DFT results

When Ti substituting for Hf (6-fold site) in Hf2Rh (Fd-3m) (1 in 16) is calculated with HSE06 hybrid DFT, the substitution energy is 0.06 eV.
We ran GGA-PBEsol on ordered CuIn$_{1.5}$Ga$_{0.5}$Te$_4$ (F222) and found that its formation energy is -0.17 eV/atom.
We ran optB88-vdW on the (010) surface of GeSiC (Cm) (9.9 Å film) (remark: doubtful: the cells may differ in a second way, such as a distortion that only some of them made, so their differences needn't come from the stated change) and found that its work function is 4.90 eV.
We ran r2SCAN meta-GGA on ZnO2 (Fm-3m) and found that its volume is 9.7 Å³/atom.
We ran SevenNet-l3i5 (machine-learned potential) on a (110) slab of ordered Hf$_{0.8}$Ti$_{0.2}$N (I4/m) (19.9 Å film) and found that its surface energy is 1.94 J/m2.
When Ga$_{Si}$ in Mo$_2$YSi$_2$C (P4/mmm) (1 in 16) is calculated with DFT-LDA, the density of states within about 0.4 eV of the Fermi level is 0.539 states/eV per atom.
When the (110) surface of AuCu2Zn (Pmm2) (6.5 Å film) is calculated with vdW-DF-C09, the work function is 4.68 eV.
We ran r2SCAN meta-GGA on a (110) slab of ZnAu$_2$Hf (Fm-3m) (4.6 Å film) (remark: doubtful) and found that its density of states within about 0.2 eV of the Fermi level is 0.595 states/eV per atom.
When a (11-20) slab of In$_6$Ni$_3$Pd (P3m1) (4.4 Å film) is calculated with HSE06 hybrid DFT (remark: doubtful: it includes the strain energy of another functional's geometry), the surface energy is 0.99 J/m2.
When a (11-20) slab of NiCo$_2$Ru (R3m) (7.6 Å film) is calculated with GGA-PBEsol, the density of states within about 0.2 eV of the Fermi level is 1.435 states/eV per atom, the spin polarisation near the Fermi level is -33.04 % and the largest spin moment on one atom is 1.876 μB.
We ran HSE06 hybrid DFT on V$_{Mn}^{×}$ in Al$_2$Mn$_2$LaC (P4/mmm) (24-atom cell) and found that its density of states within about 0.4 eV of the Fermi level is 0.337 states/eV per atom, its spin polarisation near the Fermi level is -0.59 %, its net spin moment of the cell is 17.39 μB and its largest spin moment on one atom is 3.310 μB.
We ran MACE-MPA-0 (machine-learned potential) on a neutral Sc vacancy in ScNiAl (P31m) (27-atom cell, from the pure elements) and found that its formation energy is 3.13 eV.
When KCdBiCl6 (P312) is calculated with HSE12s, the mean electron effective mass is 1.06 m_e.
We ran r2SCAN meta-GGA on a (010) slab of ordered W$_{0.6}$Mo$_{0.4}$ (Fmmm) (8.9 Å film) (remark: doubtful) and found that its density of states within about 0.2 eV of the Fermi level is 0.775 states/eV per atom.
When a neutral F vacancy in Pb2Ti4O9F2 (C2/m) (34-atom cell) is calculated with HSE06 hybrid DFT (remark: doubtful: the run may have ended in a false, metastable or unconverged electronic or spin state), the theoretical widest gap near the Fermi level is 3.712 eV and the theoretical gap between filled and empty levels is 0.000 eV. In the lab, undoped Pb2Ti4O9F2 (C2/m) shows an optical gap of 3.0 eV (at an unstated temperature, by diffuse reflectance spectroscopy).
We ran HISS on a (100) slab of ordered In$_{0.25}$Ga$_{0.75}$ (I4/mmm) (10.2 Å film) and found that its work function is 4.23 eV.
When Al$_3$Co$_2$ (R-3m) is calculated with DFT-LDA (remark: doubtful: it includes the strain energy of another functional's geometry), the formation energy is -0.21 eV/atom.
We ran r²SCAN+D3(BJ)-ATM on S$_{Cl}$ in rhombohedral yttrium oxide chloride (1 in 8) and found that its substitution energy is 3.41 eV.
We ran AM05 on V$_{F}^{×}$ in GaTl$_2$LiF$_6$ (P-3m1) (30-atom cell, from the pure elements) (remark: doubtful: it includes the strain energy of another functional's geometry) and found that its formation energy is 5.16 eV.
We ran GGA-PBEsol on AlCo$_8$ (I4/mmm) and found that its density of states within about 0.2 eV of the Fermi level is 0.992 states/eV per atom, its spin polarisation near the Fermi level is -57.96 % and its largest spin moment on one atom is 1.497 μB.
When a neutral iodine vacancy defect (v(I)) (site 1 of 2) in ScNa2KI6 (R3, No. 146) (30-atom supercell) is calculated with HISS, the net spin moment of the cell is 1 μB.
We ran GGA-PBEsol on IrScO$_4$ (P2$_1$/c) and found that its volume is 11.0 Å³/atom.
When the (001) surface of RbNaCdO2 (C2/c) (7.2 Å film) is calculated with HSE06 hybrid DFT, the theoretical smallest direct gap is 2.544 eV.
We ran PBEsol+DMFT on Ge$_{Al}$ (site 1 of 2) in Al$_2$NiRh (P4/mmm) (1 in 12) and found that its largest lasting moment of a d shell in the paramagnet is 0.093 μB and its largest instantaneous moment of a d shell is 1.099 μB.